{"formula": "ordered Sn0.125Ge0.625Si0.25", "sg": "P3m1, No. 156", "case": "-0.5% [0001] uniaxial strain", "xc": "GFN1-xTB (tight binding)", "near-Fermi-level density of states (DOS, window half-width ≈ 0.2 eV) [states/eV per atom]": 0.103, "strain energy E_s [meV per atom]": 0.219, "axial stress under uniaxial loading (tensile positive) [GPa]": -0.552}
{"formula": "Cs3BiSbI9", "sg": "P3m1, No. 156", "case": "cell parameters taken from Cs3BiSbBr9", "xc": "PBE", "mean distance to the closest neighbouring atom [angstrom]": 3.183, "mean first-shell distance at the I site [angstrom]": 2.982}
{"formula": "ordered Ge0.125Si0.875", "sg": "P-4m2, No. 115", "xc": "GFN1-xTB (tight binding)", "volume per atom [Å³/atom]": 22.3}
{"formula": "GaInAsN", "sg": "Pmm2, No. 25", "xc": "PBEsol", "incompressibility [GPa]": 91}
{"formula": "SnSiSSe3", "sg": "P3m1, No. 156", "xc": "rev-vdW-DF2", "reciprocal of the direction-averaged inverse hole effective mass [m₀]": 0.482}
{"formula": "full-Heusler TaRu2Al", "xc": "PET-MAD-S 1.6 (machine-learned potential)", "ΔE_f [eV/atom]": -0.83}
{"formula": "CuInSn", "sg": "I4mm, No. 107", "case": "2 GPa", "xc": "PET-OMat-S (machine-learned potential)", "volume per atom [Å³/atom]": 20.6}
{"formula": "InGaAl2O6", "sg": "R3, No. 146", "xc": "PBEsol", "average electron effective mass [m₀]": 0.30}
{"formula": "ZrHf2S4Se2", "sg": "P3m1, No. 156", "case": "+1% isotropic strain within the (0001) plane", "xc": "PBE0", "calculated E_gap [eV]": 1.96}
{"formula": "Bi4PO4Cl", "sg": "C2/m", "xc": "LDA", "volume per atom [Å³/atom]": 18.1}
{"formula": "Mg4SnSiO8", "sg": "F-43m, No. 216", "xc": "PBE0@PBE", "calculated direct band gap [eV]": 5.486}
{"formula": "GeSnSi4N8", "sg": "P1, No. 1", "case": "-1.2% [100] uniaxial strain", "xc": "GFN1-xTB (tight binding)", "strain energy E_s [meV per atom]": 1.157, "axial stress under uniaxial loading (tensile positive) [GPa]": -2.798}
{"formula": "Ge2SiN4", "sg": "Cc, No. 9", "case": "under biaxial strain of +2.4% in the (001) plane, other dimensions fixed", "xc": "PBEsol", "mean distance to the closest neighbouring atom [angstrom]": 1.803, "shortest Ge–X distance (X in the first shell) [angstrom]": 1.839, "maximum distance from Ge to its first-shell neighbors [angstrom]": 1.904}
{"formula": "K3Cu3As2", "sg": "R-3m, No. 166", "case": "under biaxial strain of +3% in the (0001) plane, other dimensions fixed", "xc": "PBE", "average electron effective mass [m₀]": 0.46}
{"formula": "InLiO", "sg": "P4222, No. 93", "xc": "SevenNet-0 (machine-learned potential)", "volume per atom [Å³/atom]": 17.1}
{"formula": "CoNiGeSi", "sg": "Pmm2, No. 25", "xc": "PBEsol", "near-Fermi-level density of states (DOS, window half-width ≈ 0.4 eV) [states/eV per atom]": 0.443, "electron spin polarization in an energy window around E_F [%]": -26.66, "maximum atom-resolved spin moment [μB]": 0.498}
{"formula": "MgO", "sg": "Fm-3m", "case": "-1.5% biaxial strain in the (111) plane", "measured": "unstrained MgO (Fm-3m): band gap = 7.8 eV (direct)", "xc": "r2SCAN", "calculated E_gap [eV]": 5.89}
{"formula": "ScTaO4", "sg": "P-4m2, No. 115", "xc": "PBE", "remark": "without LO-TO splitting", "maximum zone-center phonon frequency (no LO-TO splitting) [1/cm]": 663}
{"formula": "ordered Sn0.125Si0.875", "sg": "R3m, No. 160", "case": "cell parameters taken from GeSi7", "xc": "GFN1-xTB (tight binding)", "near-Fermi-level density of states (DOS, window half-width ≈ 0.2 eV) [states/eV per atom]": 0.077}
{"formula": "Pb3Si2C", "sg": "I-4m2, No. 119", "xc": "LDA", "mass density [g/cm^3]": 7.642, "mean distance to the closest neighbouring atom [angstrom]": 2.495, "cell parameter a [angstrom]": 4.118, "c-axis lattice parameter [angstrom]": 17.68, "⟨d_NN⟩ (Pb site, 4-fold coordination) [angstrom]": 2.537}
{"formula": "wurtzite GaP", "sg": "P63mc, No. 186", "case": "-0.75% isotropic strain within the (0001) plane", "measured": "GaP (P63mc): band gap = 2.19 eV (nanostructure, film, 10 K, photoluminescence excitation)", "xc": "HSE06@PBE", "calculated direct band gap [eV]": 2.278}
{"formula": "TiVO4", "sg": "Cmmm, No. 65", "case": "-2% [010] uniaxial strain", "xc": "PBE", "volume per atom [Å³/atom]": 10.2}
{"formula": "NaCrNbS4", "sg": "P2/m, No. 10", "xc": "PBE", "near-Fermi-level density of states (DOS, window half-width ≈ 0.2 eV) [states/eV per atom]": 0.264, "electron spin polarization in an energy window around E_F [%]": -61.22, "maximum atom-resolved spin moment [μB]": 2.441}
{"formula": "Cu2ZnSiO4", "sg": "P-3m1", "xc": "rigid-ion Morse (force field)", "volume per atom [Å³/atom]": 10.8}